{"formula": "monoclinic Zn3Cd3SeTe5", "sg": "P2/m, no. 10", "xc": "DFT (PBEsol)", "cell volume per atom [Å³ per atom]": 24.0}
{"formula": "cubic Ni7Nb", "sg": "Fm-3m, no. 225", "xc": "DFT (PBEsol)", "cell volume per atom [Å³ per atom]": 11.2}
{"formula": "monoclinic Au3Pd2La2", "sg": "C2/m, no. 12", "xc": "DFT (PBEsol)", "cell volume per atom [Å³ per atom]": 20.9}
{"formula": "monoclinic In2Se", "sg": "C2/m, no. 12", "case": "+1.2% isotropic strain within the (100) plane", "xc": "PET-OMAD-S (machine-learned potential)", "cell volume per atom [Å³ per atom]": 26.3}
{"formula": "Ca2In", "sg": "Cmcm", "case": "at 4.5 GPa", "xc": "DFT (r2SCAN)", "remark": "doubtful: the cell's symmetry or starting geometry may have kept it from a lower structure", "cell volume per atom [Å³ per atom]": 28.8, "experiment": "Ca2In (Pnma) at ambient pressure: volume 32.53 Å³/atom (diffraction)"}
{"formula": "hexagonal Bi5Ta3In", "sg": "P6/mmm, no. 191", "case": "-1% isotropic strain within the (10-10) plane", "xc": "DFT (r2SCAN)", "cell volume per atom [Å³ per atom]": 28.9}
{"formula": "orthorhombic Zn2BaSi", "sg": "Pmmn, no. 59", "xc": "r2SCAN+SOC", "cell volume per atom [Å³ per atom]": 22.3}
{"formula": "triclinic C9H5N", "sg": "P-1, no. 2", "xc": "PET-OMAD-S+D3(BJ) (machine-learned potential)", "cell volume per atom [Å³ per atom]": 10.4, "experiment": "volume 11.28 Å³/atom (120 K, diffraction)"}
{"formula": "Y2FeC", "sg": "Immm", "case": "+0.5% biaxial strain in the (001) plane", "xc": "SOGGA", "cell volume per atom [Å³ per atom]": 20.0}
{"formula": "MgIn3", "sg": "Pm-3m", "xc": "hybrid DFT (HSE06)", "cell volume per atom [Å³ per atom]": 24.3}
{"formula": "cubic PbUBa2O6", "sg": "Fm-3m, no. 225", "xc": "MACE-MPA-0+D3(BJ) (machine-learned potential)", "cell volume per atom [Å³ per atom]": 18.4}
{"formula": "rhombohedral PtRh3Sr2", "sg": "R-3m, no. 166", "case": "at 2.5 gigapascals", "xc": "CHGNet 0.3.0 (machine-learned potential)", "cell volume per atom [Å³ per atom]": 19.4}
{"formula": "orthorhombic UO3", "sg": "P212121, no. 19", "xc": "DFT (PBEsol)", "cell volume per atom [Å³ per atom]": 13.2, "experiment": "UO3 (Pm-3m): volume 17.82 Å³/atom (diffraction)"}
{"formula": "hexagonal ZnMgSe2", "sg": "P-6m2, no. 187", "xc": "DFT (PBEsol)", "cell volume per atom [Å³ per atom]": 23.2}
{"formula": "NaLiGeTeO6", "sg": "R3", "case": "-1% biaxial strain in the (0001) plane", "xc": "DFT (r2SCAN)", "cell volume per atom [Å³ per atom]": 11.3}
{"formula": "monoclinic V2Sr3O8", "sg": "C2, no. 5", "xc": "PET-OMAD-S+D3(BJ) (machine-learned potential)", "cell volume per atom [Å³ per atom]": 13.4, "experiment": "V2Sr3O8 (R-3m): volume 14.10 Å³/atom (diffraction)"}
{"formula": "tetragonal Au4Si", "sg": "I4/m, no. 87", "xc": "DFT (PBEsol)", "cell volume per atom [Å³ per atom]": 16.7}
{"formula": "rhombohedral W2ZnLa2Sr2O12", "sg": "R-3, no. 148", "xc": "DFT (r2SCAN)", "cell volume per atom [Å³ per atom]": 12.9}
{"formula": "trigonal Ti2WSe6", "sg": "P-31m, no. 162", "xc": "DFT (PBEsol)", "cell volume per atom [Å³ per atom]": 20.9}
{"formula": "tetragonal Al2CoPt2FeMn2", "sg": "P-4m2, no. 115", "xc": "DFT (PBEsol)", "cell volume per atom [Å³ per atom]": 12.8}
{"formula": "orthorhombic perovskite ZrSrO3", "sg": "Pnma, no. 62", "xc": "rigid-ion Morse (force field)", "cell volume per atom [Å³ per atom]": 14.0, "experiment": "volume 13.79 Å³/atom (diffraction)"}
{"formula": "orthorhombic Mo3W2Ta3", "sg": "Immm, no. 71", "case": "ε_[010] = +0.8%, uniaxial", "xc": "DFT (r2SCAN)", "cell volume per atom [Å³ per atom]": 16.5}
{"formula": "rhombohedral TiAl2BaO6", "sg": "R-3, no. 148", "case": "ordered R-3 structure with 67% unlike-atom pairs", "xc": "DFT (PBEsol)", "cell volume per atom [Å³ per atom]": 13.4}
{"formula": "orthorhombic Ni3Se2", "sg": "Cmcm, no. 63", "xc": "DFT (r2SCAN)", "cell volume per atom [Å³ per atom]": 13.8, "experiment": "Ni3Se2 (R32): volume 15.21 Å³/atom (diffraction)"}
{"formula": "NaAgTlPO4", "sg": "I-4", "xc": "MACE-MPA-0 (machine-learned potential)", "cell volume per atom [Å³ per atom]": 15.6}
{"formula": "rhombohedral Ga4Co2Sc", "sg": "R-3m, no. 166", "xc": "DFT (PBEsol)", "cell volume per atom [Å³ per atom]": 14.3}
{"formula": "trigonal SbSeBr", "sg": "P3m1, no. 156", "case": "ordered P3m1 structure with 38% unlike-atom pairs", "xc": "rev-vdW-DF2", "cell volume per atom [Å³ per atom]": 30.0}
{"formula": "cubic YB12", "sg": "Fm-3m, no. 225", "xc": "DFT (r2SCAN)", "cell volume per atom [Å³ per atom]": 8.1, "experiment": "volume 8.11 Å³/atom (diffraction)"}
{"formula": "hexagonal SnBiCu6", "sg": "P-6m2, no. 187", "xc": "hybrid DFT (HSE06)", "cell volume per atom [Å³ per atom]": 15.3}
{"formula": "tetragonal SnNiAu2", "sg": "P4/mmm, no. 123", "xc": "GAM", "cell volume per atom [Å³ per atom]": 17.6}
{"formula": "tetragonal SnAl4SiTe2", "sg": "I-4, no. 82", "xc": "mBEEF", "cell volume per atom [Å³ per atom]": 28.1}
{"formula": "tetragonal ScCs2I5", "sg": "P4/mmm, no. 123", "xc": "PET-OMAD-S (machine-learned potential)", "cell volume per atom [Å³ per atom]": 47.3}